Simulation summary

Gd₃GaO (C222)
functional: GGA-PBEsol
lattice parameter a: 6.642 Å
b lattice parameter: 6.645 Å
lattice parameter c: 4.696 Å

ZrNb₂WN₄ (P3m1), Ta_{Nb} center (site 1 of 2), 1 out of 8
functional: GGA-PBEsol
substitution energy E_sub: 0.06 eV

VCo₃Ni₃ (P6₃/m)
functional: SevenNet-l3i5 (machine-learned potential)
K_0: 196 GPa

Nb₂Mo₂S₇Se (P3m1), v_{S}[0] center (site 7 of 7), cell size N_atoms = 36
functional: GFN1-xTB (tight binding)
remark: doubtful: it relaxed to a cell whose proportions differ from the given one's by over 8%
electronic density of states near the Fermi level (within about 0.4 eV): 0.499 states/eV per atom

Rh₅PdSe₈ (F222), S_{Se} center (next to 1 Pd and 3 Rh), 1 out of 16
functional: r²SCAN
electronic density of states near the Fermi level (within about 0.4 eV): 0.502 states/eV per atom

K5HBr4 (I4/mmm), (100) surface, 9.2 Å film
functional: r²SCAN
calculated E_gap: 3.51 eV

TiNb4TaC6 (P1), S substituting for C (next to 3 Nb, 1 Ta and 2 Ti), 1 in 18
functional: BEEF-vdW
electronic density of states near the Fermi level (within about 0.4 eV): 0.347 states/eV per atom

In₃Al₂As₄Sb (Imm2)
functional: PET-OMAD-S (machine-learned potential)
remark: without LO-TO splitting
highest phonon wavenumber at q = 0 (without LO–TO splitting): 341 cm⁻¹

Sr₃LaFe₄O₁₂ (Im3̄m), v_{Sr}[0] center, cell size N_atoms = 40
functional: PBEsol+DMFT
largest screened d-shell local moment in the paramagnetic phase: 3.720 Bohr magnetons
max. d-shell μ_inst: 3.886 Bohr magnetons

(001)-oriented W₂Cr surface (Cmcm), 8.7 Å thick
functional: GGA-PBEsol
WF: 4.92 eV

(010)-oriented ZrNbNiP surface (P2₁/m), 8.9 Å thick
functional: r²SCAN
calculated E_gap: 0.00 eV

(112̄0)-oriented CoCuAl₃ surface (R3m), 8.2 Å thick
functional: GGA-PBEsol
electronic density of states near the Fermi level (within about 0.2 eV): 0.641 states/eV per atom
spin polarization near E_F: -35.66 %
largest local spin magnetic moment μ_spin: 1.473 Bohr magnetons

Zr5NiSb3 (P63/mcm), Ta substituting for Zr (8-fold site), 1 in 20
functional: OFR2
electronic density of states near the Fermi level (within about 0.4 eV): 0.646 states/eV per atom

GeBi2Te4 (R-3m), Cd substituting for Bi, 1 in 8
functional: HSE
calculated widest DOS gap near the Fermi level E_F: 1.072 eV
calculated gap between the highest occupied and lowest unoccupied levels: 0.000 eV
expt.: undoped GeBi2Te4 (R-3m): band gap 0.18 eV

chromium antimony triselenide (Pnma), Ti_{Cr} center, 1 out of 8
functional: r2SCAN+rVV10
remark: doubtful: it includes the strain energy of another functional's geometry
substitution energy E_sub: -0.97 eV

Sr₂Mg₆Zn₃ (P6̄2m)
functional: WC
electronic density of states near the Fermi level (within about 0.4 eV): 0.585 states/eV per atom

(100)-oriented Ta₂Nb surface (I4/mmm), 9.8 Å thick
functional: HISS+SOC
remark: doubtful: it includes the strain energy of another functional's geometry
surface energy γ: 2.63 J m-2

Sc₄Ag₂HgAl (C2/m)
functional: HSE12
electronic density of states near the Fermi level (within about 0.4 eV): 0.457 states/eV per atom

SnGe₂ (Imma)
functional: vdW-DF3-opt2
remark: doubtful: it includes the strain energy of another functional's geometry
formation enthalpy: 0.05 eV per atom

MgCu₆Al (P6̄m2), Hg_{Al} center, 1 out of 6
functional: r2SCAN+SOC
electronic density of states near the Fermi level (within about 0.4 eV): 0.286 states/eV per atom

SnGe3 (R-3)
functional: GAM
remark: doubtful: it includes the strain energy of another functional's geometry
formation enthalpy: 0.24 eV per atom

Ca₃La₃Sn₄ (Amm2)
functional: HISS
electronic density of states near the Fermi level (within about 0.4 eV): 0.434 states/eV per atom

SrTl₂O₂ (R3̄m), isolated sheet, 2-layer-thick film
functional: vdW-DF3-opt2
calculated E_gap: 1.90 eV

Ca2CdAsBi (Cmc21), (110) surface, 8.6 Å film
functional: r2SCAN+D3(BJ)-ATM
electron affinity: 2.53 eV

K₃NaCu₂P₂ (Pm), Cs_{K} center (site 2 of 3), 1 out of 12
functional: HSE
remark: doubtful: it includes the strain energy of another functional's geometry
substitution energy E_sub: 0.46 eV

(112̄0)-oriented MnHgSe₂ surface (R3̄m), 5.0 Å thick
functional: HSE
WF: 5.38 eV

ScTi₂Al₄ (I4/mmm), Hᵢ[0] center, 28-site supercell, all Δμ = 0 relative to the elemental phases
functional: vdW-DF2
remark: doubtful: it includes the strain energy of another functional's geometry
energy of formation: -0.22 eV

PtZn (Pmmn)
functional: GGA-PBEsol
volume per atom: 14.3 A^3/atom
expt.: PtZn (P4/mmm): volume 14.40 Å³/atom (diffraction)

(110)-oriented Ru₄CoAl₅ surface (P4/mmm), 6.3 Å thick
functional: r2SCAN+rVV10
remark: doubtful: it includes the strain energy of another functional's geometry
surface energy γ: 2.64 J m-2

Ba₃ZrFe₂O₉ (P3̄m1), K_{Ba} center (site 2 of 2), 1 out of 9
functional: r2SCAN+rVV10
remark: doubtful: the cells may differ in a second way, such as a distortion that only some of them made, so their differences needn't come from the stated change
largest local spin magnetic moment μ_spin: 3.750 Bohr magnetons

RbUO3 (Pm-3m), Cs substituting for Rb, 1 in 8
functional: Hartree-Fock
remark: doubtful
calculated widest DOS gap near the Fermi level E_F: 13.70 eV

HfPt₃S₈ (C2/m), isolated sheet, 2-layer-thick film
functional: HISS
calculated E_gap: 2.27 eV